{"formula": "W2IrAg", "sg": "No. 47", "xc": "optB88-vdW", "atomic volume [Å^3/atom]": 15.8}
{"formula": "mercury(II) hexafluorosilicate", "sg": "No. 148", "xc": "DFT (r2SCAN)", "atomic volume [Å^3/atom]": 12.5}
{"formula": "Ca2AgPtIn4", "sg": "No. 38", "xc": "SG4", "atomic volume [Å^3/atom]": 22.8}
{"formula": "MgHfGa2", "sg": "No. 123", "xc": "hybrid DFT (HSE06)", "atomic volume [Å^3/atom]": 17.6}
{"formula": "BeHgGeTe4", "sg": "No. 82", "xc": "mBEEF", "atomic volume [Å^3/atom]": 30.7}
{"formula": "BeCd3TeS3", "sg": "No. 160", "xc": "PET-MAD-S 1.6 (machine-learned potential)", "atomic volume [Å^3/atom]": 24.2}
{"formula": "rock-salt zinc sulfide", "experiment": "ZnS (4-layer polytype, P63mc): volume 19.81 Å³/atom (diffraction)", "xc": "DFT (LDA)", "atomic volume [Å^3/atom]": 15.4}
{"formula": "ZrGa2Ge", "sg": "No. 123", "xc": "DFT (r2SCAN)", "atomic volume [Å^3/atom]": 17.5}
{"formula": "SnGeSi4", "sg": "No. 156", "case": "at 2 GPa", "xc": "DFT (r2SCAN)", "atomic volume [Å^3/atom]": 22.2}
{"formula": "SrLa2S2F4", "sg": "No. 139", "xc": "r2SCAN+rVV10", "atomic volume [Å^3/atom]": 17.9}
{"formula": "Sn2Pb5Si", "sg": "No. 156", "xc": "HSEsol", "atomic volume [Å^3/atom]": 35.5}
{"formula": "PdSe2Br6", "sg": "No. 2", "case": "at 4 GPa", "xc": "vdW-DF3-opt1", "atomic volume [Å^3/atom]": 24.8}
{"formula": "In2AlBAs4", "sg": "Amm2", "case": "at 4 GPa", "xc": "B1WC", "atomic volume [Å^3/atom]": 21.4}
{"formula": "GaMoO4F", "sg": "No. 129", "xc": "HSE12s", "atomic volume [Å^3/atom]": 12.9}
{"formula": "Ba2CdC3N6", "sg": "No. 12", "xc": "DFT (r2SCAN)", "atomic volume [Å^3/atom]": 17.5}
{"formula": "In2TaAsO8", "sg": "Cmmm", "xc": "r2SCAN+D3(BJ)", "atomic volume [Å^3/atom]": 11.6}
{"formula": "CrB", "sg": "Cmcm", "experiment": "volume 8.50 Å³/atom (diffraction)", "xc": "DFT (LDA)", "atomic volume [Å^3/atom]": 8.0}
{"formula": "wolframite-type gallium tantalate", "case": "-1.2% biaxial strain parallel to (001)", "xc": "B3LYP", "atomic volume [Å^3/atom]": 10.7}
{"formula": "CsRbBr2", "sg": "P-6m2", "case": "3 + 3 superlattice", "xc": "DFT (r2SCAN)", "atomic volume [Å^3/atom]": 44.9}
{"formula": "P2SSe2", "sg": "C2/m", "xc": "rVV10", "atomic volume [Å^3/atom]": 22.8}
{"formula": "Cu3AgCl4", "sg": "I-42m", "case": "+1.6% biaxial strain in the (001) plane", "xc": "DFT (r2SCAN)", "atomic volume [Å^3/atom]": 20.9}
{"formula": "MgScGe2", "sg": "P4/mmm", "xc": "HISS", "atomic volume [Å^3/atom]": 18.4}
{"formula": "ZnBe4Se2Te3", "sg": "No. 119", "xc": "DFT (r2SCAN)", "atomic volume [Å^3/atom]": 21.5}
{"formula": "BaPdInSn", "sg": "No. 160", "xc": "rev-vdW-DF2", "atomic volume [Å^3/atom]": 30.1}
{"formula": "Ga2Al3As3Sb2", "sg": "No. 44", "xc": "Hartree-Fock", "atomic volume [Å^3/atom]": 26.3}
{"formula": "Pt4Zn3Al", "sg": "No. 139", "xc": "SevenNet-l3i5 (machine-learned potential)", "atomic volume [Å^3/atom]": 14.6}
{"formula": "BaPtSn", "sg": "No. 187", "xc": "WC", "atomic volume [Å^3/atom]": 28.4}
{"formula": "ScCoNiB2", "sg": "No. 119", "xc": "SevenNet-0 (machine-learned potential)", "atomic volume [Å^3/atom]": 10.3}
{"formula": "Zn3Se2Te", "sg": "No. 21", "xc": "DFT-PBEsol", "atomic volume [Å^3/atom]": 24.1}
{"formula": "RbPbTlBr6", "sg": "P312", "xc": "SevenNet-l3i5+D3(BJ) (machine-learned potential)", "atomic volume [Å^3/atom]": 38.3}
{"formula": "Ga2TeS", "sg": "No. 160", "xc": "DFT-PBEsol", "atomic volume [Å^3/atom]": 21.2}
{"formula": "TaPt2S3Se3", "sg": "P3m1", "xc": "HSE06+D3(BJ)", "atomic volume [Å^3/atom]": 18.9}